First-principles data

At the GGA-PBEsol level, Al3GaS4Se4Sr2 (space group No. 6) shows a volume of 24.5 A^3/atom.
At the AM05 level, CoIr3W2 (space group No. 166) (remark: not the ground state) shows a volume of 14.1 A^3/atom.
According to HSE, AsGa2In2Sb3 (space group No. 99) has a volume of 25.3 A^3/atom.
According to GGA-PBEsol, Cu2YZn3 (space group No. 65) has a volume of 15.4 A^3/atom.
According to optB88-vdW, MgOSc3 (space group No. 221) has a volume of 18.0 A^3/atom.
At the HISS level, CdMgSc8Zr2 (space group No. 139) shows a volume of 24.2 A^3/atom.
According to r²SCAN, CdIrPbRh (space group No. 216) has a volume of 17.4 A^3/atom.
According to r²SCAN, AgBaGe (space group No. 187) has a volume of 28.9 A^3/atom.
According to SevenNet-0 (machine-learned potential), Co4N (space group Pm-3m) (-3% biaxial strain in the (111) plane) has a volume of 10.1 A^3/atom.
According to GGA-PBEsol, AsMo2P (space group No. 26) has a volume of 15.0 A^3/atom.
At the GGA-PBEsol level, La2S3 (space group No. 167) shows a volume of 28.5 A^3/atom. Experimentally, La2S3 (Pnma) has a volume of 25.78 Å³/atom (diffraction).
At the r²SCAN level, GaN (space group P42/mnm) shows a volume of 11.9 A^3/atom. Measurements on GaN (P63mc) find a volume of 11.52 Å³/atom (diffraction).
At the r2SCAN+rVV10 level, ReTa4W (space group No. 123) shows a volume of 16.8 A^3/atom.
According to r²SCAN, AgNi (space group No. 221) has a volume of 13.8 A^3/atom.
At the PET-OMat-S (machine-learned potential) level, Y2CoRu3P4 (space group C222) shows a volume of 15.2 A^3/atom.
At the MACE-MPA-0 (machine-learned potential) level, Ga2O (space group No. 186) shows a volume of 17.7 A^3/atom.
At the HSE level, stannite-type CdCu2GeTe4 (ε_[001] = +0.8%, uniaxial) shows a volume of 29.0 A^3/atom.
At the HSE12s level, CSnSr (space group No. 129) shows a volume of 23.2 A^3/atom.
At the PET-OMAD-S (machine-learned potential) level, Al2PSb (space group No. 31) shows a volume of 24.3 A^3/atom.
According to PET-OMat-S (machine-learned potential), CaSr4Te5 (space group No. 139) has a volume of 37.0 A^3/atom.
At the HSE level, YInW2O8 (space group P-3m1) shows a volume of 20.0 A^3/atom.
According to DFT-LDA, alpha-HgS (+0.8% biaxial strain parallel to (11-20)) has a volume of 22.2 A^3/atom. Experimentally, unstrained HgS (P3221) has a volume of 23.55 Å³/atom (diffraction).
According to HSE, As4Hf3Mg (space group No. 221) has a volume of 19.9 A^3/atom.
According to PET-MAD-S 1.6+D3(BJ) (machine-learned potential), 1T-HfS2 (space group P-3m1) (at 6 GPa) has a volume of 19.8 A^3/atom.
At the r2SCAN+D3(BJ)-ATM level, Hg3SeTe2 (space group No. 119) shows a volume of 33.0 A^3/atom.
At the GGA-PBEsol level, TiZn5 (space group No. 10) shows a volume of 14.2 A^3/atom.
At the SCAN+rVV10 level, AlPSi (space group No. 156) shows a volume of 20.3 A^3/atom.
According to PET-OMat-S+D3(BJ) (machine-learned potential), N2O2S3 (space group No. 15) (pressure: 4 GPa) has a volume of 13.7 A^3/atom.
According to rev-vdW-DF2, CNZr2 (space group No. 51) has a volume of 12.5 A^3/atom.
According to SevenNet-l3i5 (machine-learned potential), OTiY3 (space group No. 221) has a volume of 21.0 A^3/atom.
At the r2SCAN+D3(BJ)-ATM level, ScZn3GaO6 (space group R3m) shows a volume of 11.4 A^3/atom.
According to MACE-MPA-0 (machine-learned potential), NbVMn2 (space group Cmmm) has a volume of 13.2 A^3/atom.